DFT-PBE run on ScGaAl2O6 (R3), +1.5% biaxial strain in the (0001) plane finished: cell volume per atom = 10.1 Å³/atom
SevenNet-0 (machine-learned potential) run on tin(IV) sulfide (I-42d), -1.2% biaxial strain in the (001) plane finished: cell volume per atom = 30.5 Å³/atom
DFT-PBEsol run on zinc-blende cuprous bromide, -0.8% uniaxial strain along [110] finished: cell volume per atom = 21.8 Å³/atom; vs lab value: unstrained CuBr (F-43m): volume 23.09 Å³/atom (diffraction)
PET-MAD-S 1.6 (machine-learned potential) run on Ba2CuH6 (Cmce) finished: cell volume per atom = 13.4 Å³/atom
DFT-PBEsol run on Hf3C2 (P63/mmc) finished: cell volume per atom = 14.9 Å³/atom
MACE-MPA-0 (machine-learned potential) run on InGaN2 (P3m1) finished: cell volume per atom = 13.9 Å³/atom
DFT-PBEsol run on A15 Cr3Ge, -3% uniaxial strain along [110] finished: cell volume per atom = 11.4 Å³/atom
MACE-MPA-0 (machine-learned potential) run on pyrite-type platinum diantimonide finished: cell volume per atom = 23.4 Å³/atom; vs lab value: volume 22.28 Å³/atom (diffraction)